First-principles data

- full-Heusler Ni2ZrSn: r2SCAN calculated density 8.85 g/cm³, signed distance to the hull of all other phases (positive above) 76 meV per atom, E_coh per atom 5.06 eV/atom, density of states at the Fermi energy 0.51 per eV per atom; vs measured: density = 8.82 g/cm³ (MnCu2Al type (Heusler), X-ray density, X-ray powder diffraction)
- CdCl2 (space group C2/m): r2SCAN+D4 formation energy per atom -1.41 eV/atom; vs measured: CdCl2 (C19, R-3m): formation enthalpy = -389 kJ/mol, or -1.34 eV/atom (298 K)
- RePt (space group Pmma): PBE volume per atom 15.1 Å³ per atom
- GaAlS3 (space group C2/m), (20-1) slab: HSE06, with the vacuum from r2SCAN+rVV10 IP (HSE06, most stable facet) 7.18 eV, HSE06 electron affinity 4.54 eV
- Ca3PN (space group Pnma), (101) surface: r2SCAN+rVV10 (remark: perhaps lowered by a distortion) surface energy 1.20 J m-2
- BaCu (space group Cmcm), (010) surface: r2SCAN surface energy 0.23 J m-2
- Ba2YO3F (space group P4/nmm), (001) surface: r2SCAN VBM depth below vacuum 4.11 eV
- defect chalcopyrite CdAl2Te4: an optimally tuned hybrid (PBE-based, with a spin-orbit correction) computed E_g^dir − E_g (optimally tuned hybrid) 0.22 eV
- Ir2Ga2B (space group Immm): r2SCAN volume per atom 13.8 Å³ per atom
- LaCo3 (space group C2/m): r2SCAN magnetization M 1.01 Bohr magnetons per atom
- Ag2HgI4 (space group I-4): HSE06 computed E_g^dir 2.20 eV; vs measured: Ag2HgI4 (I-4): band gap = 2.45 eV (nanostructure, diffuse reflectance)
- NiThN2 (space group P4/mmm), neutral vacant nitrogen site: r2SCAN change in total cell magnetization due to one vacancy 0.00 Bohr magnetons